Crystal & Symmetry & Case & Method & Remark & Result & experiment \\
\hline
NpGa2 & #191 & - & r2SCAN-L & - & DOS within ~0.4 eV of EF 1.098 states/eV per atom; spin polarization near the Fermi level 36.32 %; highest spin magnetic moment among all atomic sites 3.870 μ_B & - \\
Ti2Ni3 & I4/mmm & - & EAM (force field) & doubtful: it relaxed to a cell whose proportions differ from the given one's by over 8% & bulk modulus B 128 GPa & - \\
CaMgPb2P4 & #82 & 1:1 superlattice & PBEsol & - & E_form -0.12 eV per atom & - \\
TiWSi2O8 & Imm2 & 1 + 1 superlattice & LDA & doubtful: it includes the strain energy of another functional's geometry & E_form -2.86 eV per atom & - \\
Co2PtPdCu2 & #115 & - & PBEsol+DMFT & - & maximum long-time d-shell magnetic moment in the paramagnetic phase 1.860 μ_B; maximum short-time (τ = 0) d-shell moment 1.961 μ_B & - \\
Sr2MgZnP2F2 & #11 & 2:2 superlattice & PET-MAD-S 1.6+D3(BJ) (machine-learned potential) & - & E_form -2.26 eV per atom & - \\
hexagonal V2N & - & - & r2SCAN & - & atomic volume 10.3 Å³ per atom & - \\
GdRuPd & #74 & - & r2SCAN & - & magnetic moment 2.34 μB/atom & - \\
Mn4Fe & #87 & - & PBEsol & - & DOS within ~0.4 eV of EF 1.578 states/eV per atom; spin polarization near the Fermi level 41.55 %; highest spin magnetic moment among all atomic sites 2.075 μ_B & - \\
TiNiIn & #194 & - & PBEsol & - & computed Eg 0.00 eV & - \\
MgPtGa & P63/mmc & - & PBEsol & - & atomic volume 16.0 Å³ per atom & - \\
ZrTiNb4Cd2 & #115 & 1:1 superlattice & PBEsol & - & DOS within ~0.4 eV of EF 1.201 states/eV per atom; shear modulus (VRH average) 40.15 GPa; Hill-averaged Young's modulus 110.3 GPa; max. Γ phonon freq. (computed cell) 268.8 cm⁻¹; Poisson's ratio (Voigt–Reuss–Hill average) 0.374; vL (polycrystal) 4.893 km s⁻¹ & - \\
BaCaCuZn4Ge3 & #115 & 2:2 superlattice & PET-OMAD-S (machine-learned potential) & - & atomic volume 19.2 Å³ per atom & - \\
Rb2CuAuC4 & P4/mmm & 2 + 2 superlattice & N12-SX & - & strong-absorption onset (α = 10 μm⁻¹) 3.111 eV; R(589 nm) 11.86 %; RI at 589 nm 2.051; k at 589 nm 0.000; RI at 193 nm 1.269; k at 193 nm 0.560 & - \\
Ca2SnPbAsP & #6 & 2:2 superlattice & PBEsol & - & atomic volume 26.4 Å³ per atom & - \\
BaAuSi & P-6m2 & - & PBEsol & - & E_form -0.62 eV per atom & - \\
TiO2-II & #60 & - & r2SCAN & - & lattice constant a 4.550 Å; cell parameter along the b axis 5.515 Å; unit-cell edge length c 4.909 Å; D_calc 4.306 g/cm³; ⟨dNN⟩ 1.880 Å; average bond length from Ti to its 6 closest atoms 1.973 Å & a = 4.531, b = 5.501, c = 4.906 Å (powder, on the paper's own axes), density 4.33 g/cm³ (columbite TiO2-II) \\
BaCaHg2Ge2 & P-6m2 & 2 + 2 superlattice & r2SCAN-L & doubtful: it includes the strain energy of another functional's geometry & E_form -0.48 eV per atom & - \\
zinc-blende ScN & - & - & r2SCAN & - & D_calc 3.361 g/cm³; ⟨dNN⟩ 2.115 Å; lattice constant a 4.884 Å; average bond length from Sc to its 4 closest atoms 2.115 Å & ScN (cubic, Fm-3m): density 4.21 g/cm³ (theoretical (fully dense) density) \\
Sr2MgZnN & #123 & - & r2SCAN & - & DOS within ~0.4 eV of EF 0.659 states/eV per atom & - \\
TaSe2 & #166 & - & rev-vdW-DF2 & - & atomic volume 22.0 Å³ per atom & TaSe2 (P63/mmc): volume 21.75 Å³/atom (diffraction) \\
ZnSnAsP & #81 & 2:2 superlattice & MACE-MPA-0 (machine-learned potential) & - & atomic volume 24.7 Å³ per atom & - \\
Cu2SnS3 & #9 & - & PBEsol & - & atomic volume 19.6 Å³ per atom & volume 20.11 Å³/atom (diffraction) \\
TiGaRuIr & #166 & 2:2 superlattice & r2SCAN & - & hole effective mass (harmonic mean over directions) 0.341 m_e & - \\
MnSnNi6 & #123 & 1:1 superlattice & r2SCAN+rVV10 & - & magnetic moment 0.78 μB/atom & - \\
SrCaMg2Cu4 & #123 & 1:1 superlattice & r2SCAN & - & D_calc 4.538 g/cm³; ⟨dNN⟩ 2.740 Å; lattice constant a 3.434 Å; unit-cell edge length c 13.35 Å; average bond length from Ca to its 14 closest atoms 3.225 Å; average bond length from Sr to its 14 closest atoms 3.345 Å & - \\
Ca2In2S5 & - & sheet, 2L, parallel, top-layer S over bottom-layer In & r2SCAN+rVV10 & - & electron affinity 4.71 eV & - \\
MgCu2SnSe2S2 & P222 & 2 + 2 superlattice & PBEsol & - & computed Eg 0.00 eV & - \\
Ag2AlFeCl6I2 & P1 & 2 + 2 superlattice & r2SCAN & - & E_form -1.04 eV per atom & - \\
Mn2PtNi3 & #123 & - & PBEsol & doubtful & DOS within ~0.4 eV of EF 1.160 states/eV per atom & - \\
BaSr2TeSeS & #1 & 1:1 superlattice & r2SCAN & - & atomic volume 34.0 Å³ per atom & - \\
cubic antiperovskite Ba3SnO & - & - & MACE-MPA-0 (machine-learned potential) & - & E_form -1.45 eV per atom & - \\